First-principles data

Compound & Space group & Case & Theory & Remark & Result & experiment \\
\hline
CuBeGaSe3 & I-42d & temperature: 300 & r²SCAN+rVV10 & - & max. principal κL (300 K, BTE, r2SCAN) 10.85 W/(m K); average LTC at room temperature excluding isotope scattering, from r2SCAN Boltzmann transport calculations 10.28 W/(m K); four-phonon (4ph) share of scattering among the phonons responsible for heat transport at room temperature from the Peierls–Boltzmann equation in r2SCAN 9.8 %; phonon mean free path at which the normalized cumulative κL reaches 0.5 (BTE with r2SCAN, T = 300 K) 246.9 nm; κ_lat along the a axis at room temperature from the phonon Boltzmann equation in r2SCAN 10.85 W/(m K); lattice contribution to the thermal conductivity along b at room temperature (Boltzmann transport, r2SCAN meta-GGA) 10.85 W/(m K) & - \\
GaLaMg & P-62m, No. 189 & (11-20) face & DFT-PBEsol & - & specific surface energy 1.07 J/m^2 & - \\
MgZn3S4 & P-43m & - & DFT-HSE06 & - & theoretical smallest direct band-gap energy Eg,dir 3.57 eV & Zn0.75Mg0.25S (alloy, P63mc): band gap = 3.95 eV (film, 300 K, optical transmission) \\
Sc2BiSe & P63/mmc & (10-12) surface & DFT-r2SCAN & - & E_vac − EF 3.04 eV & - \\
InSnBi & I41md & - & DFT-PBEsol & - & average volume per atom 37.2 Å³/atom & - \\
Zr5C4O & R-3m & - & r²SCAN with the coupling to phonons & - & Sommerfeld constant from r2SCAN with any spin-orbit coupling correction included 15.03 mJ/(mol K²) & - \\
InSe3Si & P-31m, No. 162 & - & Boltzmann equation in r²SCAN+rVV10 & - & fraction of the phonon thermal conductivity carried by interband tunneling at room temperature (r2SCAN BTE) 3.60 %; r2SCAN+rVV10 anisotropy ratio (max/min) of the lattice thermal conductivity at room temperature 2.82; lattice thermal conductivity along the least conductive direction at room temperature (BTE, r2SCAN) 1.51 W/(m K); mode-averaged phonon linewidth normalized by frequency at room temperature in r2SCAN with van der Waals corrections 1.8 %; orientation-averaged phonon thermal conductivity at room temperature from r²SCAN Boltzmann transport calculations 3.33 W/(m K) & - \\
Cr2NiTe4 & Fd-3m, No. 227 & (111) face & DFT-r2SCAN & - & E_vac − EF 4.92 eV & - \\
HfO4Sn & Cmmm, No. 65 & - & DFT-r2SCAN & - & electronic part of the relative permittivity at the r²SCAN level 4.18 & - \\
FeN & F-43m & (111) surface & DFT-r2SCAN & may be polar & specific surface energy 1.68 J/m^2 & - \\
Ge2K2O6Zn & C222_1, No. 20 & - & HSE06 with spin-orbit coupling & - & offset of the lowest direct bandgap above the fundamental bandgap (HSE06 hybrid functional with spin–orbit interaction) 0.00 eV; HSE06 band gap reduction due to spin-orbit coupling 0.00 eV & - \\
CaO4Sc2 & Cmcm, No. 63 & - & PBE0 & without LO-TO splitting & highest Γ-point phonon frequency 687 cm⁻¹ & - \\
AsSbTe3 & P2_1/m, No. 11 & - & r²SCAN+rVV10 & - & formation enthalpy -0.05 eV atom⁻¹ & - \\
NbSe5 & P-1, No. 2 & - & vdW-DF3-opt2 & - & crystal density 5.54 g cm⁻³; signed distance to the hull of all other phases (positive above) 53 meV/atom; DOS(EF) 0.40 per eV per atom & - \\
GeO & P2_12_12_1, No. 19 & - & r²SCANh & - & theoretical band gap 1.69 eV & - \\
Ca3Sn2N2 & P21/m & - & DFT-HSE06 & - & theoretical band gap 0.00 eV & - \\